tetragonal Fe5GaIn2 (P4/mmm) (under 20 GPa pressure) was studied in GAM, where its net magnetic moment equals 1.52 μB per atom.
As measured, Lu2V2O7 (Fd-3m) has a net moment of 0.176 μB/atom (at 5 K, by magnetisation measurements, on a polycrystal). pyrochlore Lu2V2O7 (Fd-3m) (at 4 GPa) was studied in DFT (r2SCAN), where its net magnetic moment equals 0.18 μB per atom.
orthorhombic Fe11Si (Cmmm) (under 9 GPa pressure) was studied in TM (remark: doubtful: the result may owe much to the strain of another method's geometry), where its net magnetic moment equals 1.98 μB per atom.
Within WC, trigonal Hf2Mn4Al3 (P-3m1) (ferromagnetic) is found to have a net magnetic moment of 0.33 μB per atom.
tetragonal Au2CoSn (P4/mmm) was studied in optB88-vdW, where its net magnetic moment equals 0.37 μB per atom.
Co2Ni3Pt5Cu6 (P1) (P1 order with 47% unlike pairs) was studied in DFT (PBEsol), where its net magnetic moment equals 0.35 μB per atom.
Within DFT (r2SCAN), tetragonal Sr2LaMn2O7 (I4mm) (AFM, alternating (110) planes) is found to have a net magnetic moment of 0.00 μB per atom.
Within DFT (PBEsol), hexagonal Co7Ag (P-6m2) (uniaxially strained by -1.2% along [11-20]) is found to have a net magnetic moment of 1.41 μB per atom.
As measured, unstrained UCu2Si2 (I4/mmm) has a saturation moment per atom of 0.31 μB (single crystal, 4.2 K, magnetisation). Within hybrid DFT (HSE06), tetragonal UCu2Si2 (P4/nmm) ((100) plane strained biaxially by +1%) is found to have a net magnetic moment of 0.43 μB per atom.
Within DFT (PBEsol), ZrV3N4 (Cmmm) is found to have a net magnetic moment of 0.08 μB per atom.
Within rVV10, trigonal VWS3Se (P3m1) (under 4 GPa pressure) is found to have a net magnetic moment of 0.13 μB per atom.
tetragonal FeRu4In5 (P4/mmm) (under 2.5 GPa pressure) was studied in MS-PBEl, where its net magnetic moment equals 0.27 μB per atom.
CrPt6Au (P4/mmm) (spins ferromagnetic) was studied in DFT (r2SCAN), where its net magnetic moment equals 0.35 μB per atom.
Within mBEEF, orthorhombic HfV2N (Cmmm) (constrained to the HfTi2N lattice) is found to have a net magnetic moment of 0.20 μB per atom.
tetragonal MnIrCoAl (P4/nmm) was studied in DFT (PBEsol), where its net magnetic moment equals 1.04 μB per atom.
Within DFT (r2SCAN), Cr7Sn (I4/mmm) (remark: doubtful) is found to have a net magnetic moment of 0.42 μB per atom.
orthorhombic Ag2CrSe2F (Pmmn) (ferromagnetic) was studied in hybrid DFT (HSE06), where its net magnetic moment equals 0.50 μB per atom.
When MnPt3 (Pm-3m) is measured, the saturation moment per atom is 1.01 μB. MnPt3 (P4/mmm) was studied in v2-sregTM, where its net magnetic moment equals 0.00 μB per atom.
Within HSE12s, Co4RhNiAl6 (Imm2) is found to have a net magnetic moment of 0.43 μB per atom.
rhombohedral Mn3Sn2Se2 (R-3m) (ferromagnetic) was studied in DFT (r2SCAN), where its net magnetic moment equals 1.10 μB per atom.
SbTiO3 (R3m) was studied in hybrid DFT (HSE06), where its net magnetic moment equals 0.20 μB per atom.
Within DFT (LDA), tetragonal Nb2MnFeIr2Al2 (P-4m2) ((001) plane strained biaxially by +1.5%) is found to have a net magnetic moment of 0.10 μB per atom.
Within rev-vdW-DF2, MoPt2S6 (C2/m) is found to have a net magnetic moment of 0.18 μB per atom.
Within DFT (r2SCAN), tetragonal RuCoSi (P4/nmm) ((001) plane strained biaxially by -1.5%) is found to have a net magnetic moment of 0.56 μB per atom.